revPBE gives trigonal NbSiC2 (P3m1) a near-Fermi-level density of states (DOS, window half-width ≈ 0.2 eV) of 0.380 states/eV per atom.

PBEsol gives hexagonal YCo4B (P6/mmm) (without spin polarization) a mean atomic volume of 11.6 Å³ per atom. In the lab, YCo4B (P6/mmm) shows a volume of 12.54 Å³/atom (diffraction).

optB86b-vdW predicts that a sheet of Mo2SSe3 (+1.6% biaxial strain in its plane) has an electron band mass of 0.46 mₑ.

GFN1-xTB (tight binding) predicts that HfTi3O8 (P2/m) (-1% biaxial strain in the (001) plane) has a mean atomic volume of 9.7 Å³ per atom.

PBEsol gives orthorhombic TiNiSi4 (F222) (under 5 GPa pressure) a mean atomic volume of 12.6 Å³ per atom.

MACE-MPA-0 (machine-learned potential) gives NiAs-type zirconium monotelluride (remark: without LO-TO splitting) a maximum zone-center phonon frequency (no LO-TO splitting) of 202 cm-1.

PET-OMat-S (machine-learned potential) predicts that trigonal HfMoN2 (P-3m1) ((10-10) plane strained biaxially by +0.8%) has an energy difference ΔE with respect to the unstrained lattice of 2.694 meV per atom and an average in-plane stress (tensile positive) of 4.662 GPa.

MACE-MPA-0 (machine-learned potential) gives tetragonal PbSiGe2 (P-4m2) a mean atomic volume of 26.3 Å³ per atom.

PBEsol predicts that hexagonal ordered Hf0.5Zr0.5N (P-6m2) ((10-10) plane strained biaxially by +0.75%) has a mean atomic volume of 11.7 Å³ per atom.

SCAN gives rhombohedral Ti2Si3C5 (R3m) (remark: doubtful: it includes the strain energy of another functional's geometry) a ΔE_f of -0.27 eV atom⁻¹.

PBEsol gives WAs (I41md) (on the lattice of NbAs) an average distance from each atom to its closest neighbor of 2.605 Å and an average distance from the W site to its 6 nearest neighbors of 2.607 Å.

HSE06 gives GaAlN2 (Pmn21) a computed energy gap of 4.21 eV.

r2SCAN gives beta-pyrochlore CsOs2O6 a near-Fermi-level density of states (DOS, window half-width ≈ 0.4 eV) of 0.605 states/eV per atom.

PBE+D3(BJ) gives monoclinic zirconium triselenide (ZrSe3) (P21/m) (+1% uniaxial strain parallel to [010]) a near-Fermi-level density of states (DOS, window half-width ≈ 0.2 eV) of 0.081 states/eV per atom, an energy difference ΔE with respect to the unstrained lattice of 0.665 meV per atom and a uniaxial stress (tension positive) of 1.130 GPa.

PBE predicts that β-molybdenum digermanide (under +2.4% shear between [100] and [001]) has a near-Fermi-level density of states (DOS, window half-width ≈ 0.2 eV) of 0.255 states/eV per atom, an average band velocity magnitude at E_F of 3.921 10⁵ m/s, an energy difference ΔE with respect to the unstrained lattice of 3.869 meV per atom and a tangential stress of 3.361 GPa.

PBE predicts that Mn4Te3Se (Pm-3m) (remark: not the ground state) has a ΔE_f of -0.09 eV atom⁻¹.

PBEsol predicts that trigonal SnGeSi2O8 (P3m1) has a mean atomic volume of 20.4 Å³ per atom.

WC predicts that cubic calcium manganite (CaMnO3) (Pm-3m) (under 2.5 GPa pressure) has a highest spin moment of any atom of 2.300 μ_B. When CaMnO3 (Pnma) at ambient pressure is measured, the ordered moment is 2.6 μB (for Mn).

LDA predicts that monoclinic ordered Hf0.75Zr0.25O2 (C2/m) has a mean atomic volume of 12.2 Å³ per atom.

r2SCAN predicts that monoclinic GeSiN2O (Cm) ((100) plane strained biaxially by -0.75%) has a hole effective mass (harmonic mean over directions) of 1.805 mₑ, an energy difference ΔE with respect to the unstrained lattice of 1.612 meV per atom and an average in-plane stress (tensile positive) of -2.376 GPa.

WC gives monoclinic Zr2TaCo3 (Cm) (with the lattice vectors of Ti2TaCo3) a near-Fermi-level density of states (DOS, window half-width ≈ 0.4 eV) of 0.801 states/eV per atom.

r2SCAN gives Na2TaNbO6 (P4/mmm) (at 12 GPa) an enthalpy relative to the Pmm2 phase of 2.14 meV per atom.

SevenNet-l3i5 (machine-learned potential) gives Sn3N4 (I-43d) a Hill shear modulus of 44.97 GPa, an aggregate Young's modulus Y (VRH) of 116.0 GPa, a C11 of 123.5 GPa, a C12 of 76.12 GPa and a C44 of 68.97 GPa. Measurements on Sn3N4 (γ, spinel, Fd-3m) find a shear modulus of 64 GPa (nanoindentation).

HSE06@PBE predicts that Sr3P4 (Fdd2) has a computed energy gap of 1.53 eV.